Q: What does GGA-PBEsol give for Y4N2O3 (C2/m)?
A: The ΔEf is -2.64 eV atom⁻¹.

Q: What does PET-OMat-S+D3(BJ) (machine-learned potential) give for GaCl2I (C2/m) (at 3 GPa)?
A: The lowest optical phonon frequency at Γ (imaginary shown as negative) is 18.02 cm⁻¹.

Q: What does HSE06+D3 give for rhombohedral zinc indium sulfide (R3m)?
A: The volume is 22.9 Å3/atom.
Experiment gives it a volume of 22.65 Å³/atom (diffraction).

Q: What does vdW-DF3-opt2 give for Zn3Ge (Pm-3m) (remark: doubtful)?
A: The average Fermi velocity is 12.55 10⁵ m/s.

Task: estimate the HSEsol result for Ga3InN4 (Pmm2) (external pressure of 8 GPa).
Answer: calculated Eg (direct) 2.219 eV
Measurements on In0.25Ga0.75N (alloy, wurtzite, P63mc) find a band gap of 2.71 eV (film, spectroscopic ellipsometry).

Task: estimate the HSE result for SnGa2PdCa (I4mm).
Answer: calculated VBM–CBM gap 0.00 eV

Task: estimate the r2SCAN+D3(BJ) result for Mo2SeTe3 (Pm) (+1.5% uniaxial strain parallel to [100]).
Answer: average DOS within approximately ±0.2 eV of the Fermi level 0.290 states/eV per atom, strain energy 2.196 meV/atom and uniaxial normal stress (compression negative) 1.715 GPa

Q: What does PET-OMAD-S (machine-learned potential) give for VNaCl6 (R-3)?
A: The c44 is 6.17 GPa, the VRH Poisson's ratio is 0.286, the vL (polycrystal) is 2.154 km s⁻¹, the transverse wave speed cT in a polycrystalline solid is 1.179 km s⁻¹ and the ΘD (elastic) is 133.3 K.

Q: What does GGA-PBEsol give for SnGe7Si4 (P3m1)?
A: The bulk modulus is 72 GPa.

Q: What does r2SCAN+D3(BJ) give for ZnSrC2O6 (R-3) ((10-10) biaxial strain, ε = +1.5%)?
A: The volume is 11.6 Å3/atom.

Q: What does r²SCAN give for La3As2Bi (P-3m1) (keeping the Y3As2Bi lattice)?
A: The lowest optical phonon frequency at Γ (imaginary shown as negative) is 91.08 cm⁻¹.

Task: estimate the EAM (force field) result for AgTi2 (I4/mmm).
Answer: volume 17.9 Å3/atom

Task: estimate the MACE-MPA-0 (machine-learned potential) result for Pd2ScZn2 (C2/m) (remark: without LO-TO splitting).
Answer: highest-frequency Γ mode without LO–TO splitting 180 cm⁻¹

Task: estimate the HSE result for YAcNa2S4 (P2/m) (external pressure of 4.5 GPa).
Answer: largest Y–ligand distance in the first coordination shell 2.760 Å and volumetric change -8.761 %

Task: estimate the HSE result for SnCdK2S4 (I-42m) (external pressure of 3 GPa).
Answer: calculated VBM–CBM gap 3.35 eV
When SnCdK2S4 (monoclinic) at ambient pressure is measured, the band gap is 2.2 eV.

Q: What does PET-OMAD-S+D3(BJ) (machine-learned potential) give for I8Br3Cl (P1)?
A: The G_Hill is 6.37 GPa, the Young's modulus (Voigt–Reuss–Hill average) is 16.37 GPa, the highest phonon frequency at q = 0 for the cell used in the calculation is 226.7 cm⁻¹, the energy relative to the composition-weighted average of I2Br and I2Cl in their P1 forms is 3.191 meV/atom and the VRH Poisson's ratio is 0.285.

Q: What does GGA-PBEsol give for NiRh2LiC (P4/mmm)?
A: The volume is 11.7 Å3/atom.

Task: estimate the r2SCAN+rVV10 result for Nb4S3Se2Te3 (P3m1).
Answer: ΔEf -0.89 eV atom⁻¹

Q: What does HSE06+D3(BJ) give for PdNb2S4Se2 (C2/m) (+1% uniaxial strain along [010])?
A: The average DOS within approximately ±0.2 eV of the Fermi level is 0.139 states/eV per atom, the strain energy is 0.923 meV/atom and the uniaxial normal stress (compression negative) is 1.510 GPa.

Task: estimate the HSE result for Pd4Ge (P2/m).
Answer: average DOS within approximately ±0.4 eV of the Fermi level 0.310 states/eV per atom

Task: estimate the rVV10 result for Zr2WS2Se4 (P3m1).
Answer: c33 49.51 GPa, c44 14.14 GPa and VRH Poisson's ratio 0.231

Q: What does AM05 give for GaB2NP2 (P3m1)?
A: The volume is 11.8 Å3/atom.

Q: What does MACE-MPA-0+D3(BJ) (machine-learned potential) give for Zn3CdMg2Te6 (P3m1)?
A: The lowest optical phonon frequency at Γ (imaginary shown as negative) is 18.91 cm⁻¹.

Q: What does DFT-LDA give for Cd3ZnS3Te (P3m1) (-3% biaxial strain in the (0001) plane)?
A: The volume is 24.1 Å3/atom.